DFT results

We ran DFT-r2SCAN on CuFeSc2O5 (P-6m2) and found that its volume is 11.9 Å³/atom.

We ran DFT-r2SCAN on Nb2Rh2B3 (Cm) and found that its volume is 11.4 Å³/atom.

When Ag₃VO₄ (Cmcm) is calculated with DFT-HSE06, the volume is 16.1 Å³/atom. As measured, Ag3VO4 (C2/c) has a volume of 14.58 Å³/atom (100 K, diffraction).

When Bi2ZrO5 (Fdd2) is calculated with r2SCAN+rVV10, the volume is 15.7 Å³/atom.

We ran r2SCAN+U+rVV10 on FeTaNb₂O₆F₆ (R3̄) and found that its volume is 13.6 Å³/atom.

When Ta₂MoN₅ (Immm) is calculated with DFT-r2SCAN, the volume is 11.8 Å³/atom.

When MoO (P2₁/m) is calculated with DFT-r2SCAN, the volume is 12.2 Å³/atom.

When Sc4BN5 (R-3m) is calculated with DFT-r2SCAN, the volume is 11.4 Å³/atom.

We ran r2SCAN+U on CoRh₃O₆ (R3m) and found that its volume is 11.0 Å³/atom.

When Fe₄Al₅ (P4/m) is calculated with DFT-r2SCAN, the volume is 13.4 Å³/atom.

When Al₂WO₅ (Pnnm) is calculated with DFT-r2SCAN, the volume is 11.9 Å³/atom.

When YMn₂B₂ (I4/mmm) is calculated with DFT-r2SCAN, the volume is 12.4 Å³/atom.

We ran DFT-r2SCAN on Ir2Si3S3 (R-3) and found that its volume is 17.0 Å³/atom.

We ran DFT-r2SCAN on Sr₄CoN₃ (C2/m) and found that its volume is 21.9 Å³/atom.

When La2HfO4 (Pbam) is calculated with r2SCAN+rVV10, the volume is 14.8 Å³/atom.

We ran DFT-r2SCAN on KNaTc₂O₆ (Fm3̄m) and found that its volume is 11.4 Å³/atom.

When BaPb₂ (P3̄m1) is calculated with r2SCAN+rVV10, the volume is 37.1 Å³/atom.

We ran DFT-r2SCAN on Ni₂Be₁₁ (I4̄3m) and found that its volume is 8.3 Å³/atom.

When Ge₃MoN₃ (P3̄m1) is calculated with DFT-r2SCAN, the volume is 13.4 Å³/atom.

We ran r2SCAN+U on BaCrO₄ (R3̄m) (no spin) and found that its volume is 17.0 Å³/atom. Measurements on BaCrO4 (Pnma) find a volume of 15.38 Å³/atom (diffraction).

When SnGeO (P63mc) is calculated with r2SCAN+rVV10, the volume is 25.8 Å³/atom.

When Sr4SiSe2 (C2/m) is calculated with DFT-r2SCAN, the volume is 32.6 Å³/atom.

We ran r2SCAN+U on Cu₂FeAlO₅ (P1̄) and found that its volume is 10.3 Å³/atom.

We ran DFT-r2SCAN on ScCo₃B₂ (P6/mmm) and found that its volume is 10.1 Å³/atom. When it is measured, the volume is 10.23 Å³/atom (diffraction).